Be4SeO7 (space group R3) by DFT-PBEsol => mean electronic relative permittivity 4.870, long-wavelength refractive index (mean over directions) 2.207, birefringence (extraordinary less ordinary index) -0.019
ZrSi₂ (zirconium disilicide) (space group Cmcm), (100) surface, 5.5 Å thick film by HSE12s => work function 4.47 eV [experimental value: ZrSi2 (Cmcm): work function 3.9 eV (approximate mid-value of reported values)]
Ga2TeSe (space group Pnma) by DFT (LDA) => hole mass (harmonic mean over directions) 0.189 m_e
Al1 B1 Ni3 Y1 (space group P6/mmm), neutral Ni on the B site, calculated in a cell of 36 atoms by DFT-r2SCAN => density of states within about 0.4 eV of the Fermi level 0.528 states/eV per atom
Ta1 W4 Zr1 (space group P6₃mc) by EAM (force field) => transverse speed of sound in a polycrystal 2.527 km/s, elastic Debye temperature 320.3 K
Au2 Pd1 (space group R3̄m), (112̄0) surface, 4.3 Å thick film by DFT-PBEsol (remark: doubtful) => density of states within about 0.2 eV of the Fermi level 0.716 states/eV per atom
B1 In1 P2 (space group P3m1), (112̄0) surface, 9.0 Å thick film by rMS-RPBEl => ionization potential 4.74 eV
Pd3 Rh1 Sc4 (space group P4/mmm), Ag incorporated on the Pd sublattice (next to 6 Pd and 8 Sc), site fraction 1/12 by DFT-r2SCAN => substitution energy 1.32 eV
BaSr2CaSe4 (space group P2/m), neutral Ca-on-Sr antisite (site 1 of 2), 32-atom cell, from the pure elements by GAM (remark: doubtful: it includes the strain energy of another functional's geometry) => defect formation energy 0.27 eV
As1 S1 Zr1 (space group Immm) by DFT-PBEsol (remark: without LO-TO splitting) => top optical phonon 318 cm⁻¹
ScGe3 (space group P63/mmc) by DFT-HSE06 (remark: doubtful: it includes the strain energy of another functional's geometry) => energy of formation -0.22 eV per atom
ordered Cd₀.₃₇₅Hg₀.₆₂₅Se (space group Pm), Zn incorporated on the Cd sublattice (site 1 of 3), site fraction 1/6 by DFT-HSE06 => calculated widest gap near the Fermi level 0.422 eV, calculated gap between filled and empty levels 0.422 eV
Co1 Fe2 Pt3 (space group P2/m) by PBEsol+DMFT => largest lasting moment of a d shell in the paramagnet 2.708 μB, largest instantaneous moment of a d shell 2.900 μB
Ir1 Mn1 Rh1 Ta1 (space group I4̄m2) by OFR2 => density of states within about 0.4 eV of the Fermi level 0.785 states/eV per atom, largest spin moment on one atom 3.001 μB
rhombohedral lanthanum aluminate (space group R3̄c), Ag incorporated on the Al sublattice, site fraction 1/8 by HSE12s => calculated widest gap near the Fermi level 2.958 eV, calculated gap between filled and empty levels 2.668 eV, net spin moment of the cell 2 μB, largest spin moment on one atom 0.929 μB [experimental value: undoped LaAlO3 (R-3c): band gap 5.6 eV (single crystal, optical measurement)]
Au1 Cu3 Li16 (space group I4/m) by DFT-PBEsol => volume 15.5 Å³ per atom